DFT results

crystal & space group & case & measured & functional & remark & result \\
\hline
K3AuSeS & R3c & - & - & PET-OMAD-S (machine-learned potential) & - & volume per atom 32.4 A^3/atom \\
Ag3BaSi & #160 & - & - & r2SCAN+SOC & - & DOS within ~0.2 eV of E_F 0.336 states/eV per atom \\
gallium niobate & #13 & - & GaNbO4 (C2): volume 12.59 Å³/atom (diffraction) & r2SCAN+rVV10 & - & volume per atom 10.5 A^3/atom \\
ScKS2 & #164 & - & - & HSE06 & - & ρ_calc 2.639 g/cm3; ⟨d_NN⟩ 2.756 Å; unit-cell edge length a 3.803 Å; unit-cell parameter c 7.442 Å; mean Sc-site bond distance (CN = 6) 2.614 Å \\
Co4As3PSeS3 & #146 & - & - & PBEsol & - & ΔH_f -0.57 eV/atom \\
NaScPb2O6 & R3 & -0.5% biaxial strain in the (10-10) plane & - & r2SCAN & - & strain energy 0.383 meV per atom; direction-averaged in-plane stress σ_ip (positive for tension) -0.929 GPa \\
Al5PtMoTi & #25 & - & - & PBEsol & - & DOS within ~0.2 eV of E_F 0.573 states/eV per atom; polycrystalline shear modulus in the Voigt-Reuss-Hill approximation 79.95 GPa; E_Hill 202.8 GPa; Voigt-Reuss-Hill Poisson ratio ν_VRH 0.268; longitudinal sound speed in the polycrystalline material 6.202 km/s; aggregate shear-wave velocity V_S 3.491 km/s \\
Zn4HgTe5 & #156 & - & - & Stillinger-Weber (force field) & without LO-TO splitting & highest phonon wavenumber at q = 0 (without LO–TO splitting) 276 cm^-1 \\